Computed values

formula, symmetry, system, measured, functional, remark, result
anatase-type ZrO2, -, -2% isotropic strain within the (110) plane, -, DFT (LDA), -, electron band mass 0.56 m_0
ZrGeTe, P4/nmm, -, volume 21.42 Å³/atom (diffraction), rev-vdW-DF2, -, volume 22.2 Å^3/atom
KAuFeF5, Imma, -, -, PBE+U, -, unit cell dimension a 5.941 angstrom; lattice parameter b 7.635 angstrom; cell parameter along the c axis 12.36 angstrom
Cu, -, -, "bulk modulus 137 GPa (fcc, 298 K)", WC, doubtful, bulk modulus 179 GPa
Ta2NbPO10, Pmm2, -, -, DFT-r2SCAN, -, volume 11.4 Å^3/atom
NiCu3, R-3m, -, -, DFT (LDA), -, N(E) within ~0.2 eV of E_F 0.518 states/eV per atom; mean Fermi speed 5.483 10⁵ m/s; maximum site-projected spin moment 0.000 Bohr magnetons
TiWTe4, P-6m2, fixed NbWTe4 cell, -, rev-vdW-DF2, -, N(E) within ~0.2 eV of E_F 0.341 states/eV per atom
β-quartz SiO2, -, -, SiO2 (phase not stated): band gap 9.0 eV (300 K), DFT-PBEsol, -, computed band gap E_g 5.74 eV